## monoclinic LiAsSe2 (space group #12)
PET-OMAD-S (machine-learned potential) results
formation energy: -0.55 eV/atom

## Sn4S5Se3 (space group Pm)
optB88-vdW results
formation energy: -0.49 eV/atom

## Rb2SiF6 (space group Fm-3m)
PBEsol+D3 results
formation energy: -3.38 eV/atom
measured: formation enthalpy -2838 kJ/mol (single crystal, 298 K)

## monoclinic NiHfGeSi (space group #6)
PET-OMat-S (machine-learned potential) results
formation energy: -0.35 eV/atom

## WC-type niobium nitride (space group #187)
r²SCAN results
remark: doubtful: it includes the strain energy of another functional's geometry
formation energy: -1.38 eV/atom
measured: NbN (phase not stated): formation enthalpy -56.2 kcal/mol (298 K)

## orthorhombic W2S3Te (space group #44)
PET-OMat-S (machine-learned potential) results
remark: doubtful: it includes the strain energy of another functional's geometry
formation energy: -0.59 eV/atom

## rhombohedral In2Li3 (space group #166)
DFT-LDA results
remark: doubtful: it includes the strain energy of another functional's geometry
formation energy: -0.36 eV/atom
measured: formation enthalpy -130.5 kJ/mol, or -0.2705 eV/atom (298 K, solution calorimetry in liquid tin)

## rhombohedral Al2Cs2Br3F3 (space group #160)
WC results
remark: doubtful: it includes the strain energy of another functional's geometry
formation energy: -2.17 eV/atom